MoCu [P2_1/m]; LDA; DOS near E_F (about ±0.2 eV): 0.536 states/eV per atom; average Fermi velocity: 4.594 10⁵ m/s
CaMgLa2 [Pmm2]; MS0; DOS near E_F (about ±0.2 eV): 1.150 states/eV per atom; average Fermi velocity: 3.081 10⁵ m/s
orthorhombic Sb2Se3 [Pnma], -3% biaxial (100) strain at constant perpendicular cell length; r2SCAN+D3(BJ); lowest zone-centre optic mode frequency (negative when imaginary): 21.80 cm⁻¹
NiAs-type BaO; r2SCAN; elastic constant C33: 171.8 GPa; elastic constant C44: 24.10 GPa; Poisson's ratio (Voigt–Reuss–Hill average): 0.324; longitudinal sound velocity v_l (polycrystalline): 4.303 km s⁻¹; v_t (polycrystal): 2.195 km s⁻¹; Debye temperature derived from elastic moduli: 267.4 K; vs observed: BaO (Fm-3m): Poisson's ratio = 0.297 (isotropic average of measured elastic constants); BaO (rock salt, Fm-3m): longitudinal speed of sound = 4.528 km/s (296 K, adiabatic, Hill average of single-crystal constants, ultrasonic pulse), transverse speed of sound = 2.436 km/s (single crystal, 298 K, Hill average from single-crystal constants, ultrasonic pulse), Debye temperature = 290.9 K (298 K, from elastic constants, Hill average of single-crystal elastic constants, ultrasonic pulse)
LiMg2NTe [P4/mmm]; PBEsol; lowest zone-centre optic mode frequency (negative when imaginary): 141.9 cm⁻¹; isotropic average of the lattice thermal conductivity tensor at room temperature: 5.952 W/(m K); lattice thermal conductivity κ_⊥ (normal to c) at room temperature: 6.822 W/(m K); c-axis phonon thermal conductivity κ_ph at room temperature: 4.213 W/(m K); directionally averaged lattice thermal conductivity at room temperature without isotope scattering: 6.212 W/(m K)
CsYS2 [P6_3/mmc]; WC; mean atomic volume: 28.0 Å^3/atom
SnPbGe2Te6 [P312], (0001) in-plane biaxial strain of +1%; r2SCAN+rVV10; lattice parameter a: 7.304 Å; c: 7.345 Å; ρ_calc: 6.053 g/cc; average distance from each atom to its closest neighbor: 2.665 Å; shortest Te–X distance (X in the first shell): 2.589 Å; longest center-to-vertex distance in the Te coordination polyhedron: 2.589 Å
ordered PbCdSe0.5S0.5Te [Pm]; LDA; lowest zone-centre optic mode frequency (negative when imaginary): 30.49 cm⁻¹
VWN2 [P-62m]; HSE06; theoretical band gap: 0.00 eV
MgCN2 [R-3m], +2% biaxial (0001) strain at constant perpendicular cell length; r2SCAN; average distance from each atom to its closest neighbor: 1.477 Å; shortest C–X distance (X in the first shell): 1.226 Å; longest center-to-vertex distance in the C coordination polyhedron: 1.226 Å
BaSrHf2O6 [Imm2]; r2SCAN; mean atomic volume: 14.2 Å^3/atom
TaGe2 [P6_222]; HSE06; lowest zone-centre optic mode frequency (negative when imaginary): 68.23 cm⁻¹
TiPtZnIn [F-43m]; SCAN (remark: doubtful: it includes the strain energy of another functional's geometry); formation energy from the elements: -0.55 eV per atom
Hf2NbC2N [I4mm]; PBEsol+DMFT; highest long-lived on-site d-electron moment in the paramagnetic (PM) phase: 0.041 μ_B; largest instantaneous d-electron local moment: 1.651 μ_B; quasiparticle mass enhancement: 1.036
Rb5AuI4 [I4/mmm], +1.5% biaxial strain in the (001) plane, other dimensions held; optPBE-vdW; E(ε) − E(0): 1.987 meV per atom; mean in-plane stress (negative in compression): 0.421 GPa
alpha-GeSe, (001) in-plane biaxial strain of -1.5%; DD-r2SCANH; theoretical band gap: 1.34 eV; vs observed: unstrained GeSe (orthorhombic, Pnma): band gap = 1.1 eV (indirect)
Ti3Cu [Fm-3m]; HSE06 (remark: doubtful: the cells may be in different spin or electronic states, so their differences needn't come from the stated change); net magnetic moment μ: 1.26 Bohr magnetons per atom
ordered Mg0.4Cd0.4Hg0.2Se0.2Te0.8 [Cm]; HSE06; ρ_calc: 5.298 g/cc; average distance from each atom to its closest neighbor: 2.733 Å; lattice parameter a: 23.67 Å; unit-cell edge length b: 4.565 Å; c: 6.405 Å; β angle of the conventional unit cell: 105.6 degrees
MgCdPbSiPAs3 [P1]; r2SCAN; mean Cd–neighbor distance (4 nearest neighbors): 2.624 Å
Hf2Pd3Ag [P4mm]; PBEsol; lowest zone-centre optic mode frequency (negative when imaginary): 79.16 cm⁻¹; basal-plane ρ_e-ph at room temperature: 8.204 μΩ-cm; ρ_c (phonon-limited, 300 K): 13.48 μΩ-cm; electron-phonon mass enhancement parameter λ: 0.137; average distance an electron travels between collisions at room temperature: 19.95 nm
LiCuHfBr6 [R3]; PBEsol; mean atomic volume: 27.2 Å^3/atom
BaSbAs [Amm2]; r2SCAN+SOC; mean atomic volume: 32.8 Å^3/atom
MgZr3 [I4/mmm]; HSE06 (remark: without LO-TO splitting); highest-frequency Γ mode without LO–TO splitting: 264 cm⁻¹
CuAl2-type Ta2Ni, (100) in-plane biaxial strain of +2%; LDA; theoretical band gap: 0.00 eV; vs observed: unstrained Ta2Ni (C16, I4/mcm): band gap = 0 eV (a metal, no gap)